{"compound": "F4K2Sn", "space_group": "I4/mmm, #139", "method": "GGA-PBEsol", "V/N [Å³ per atom]": 20.8}
{"compound": "hawleyite (cadmium(II) sulfide)", "measured": "volume 24.81 Å³/atom (diffraction)", "method": "GGA-PBE", "V/N [Å³ per atom]": 25.9}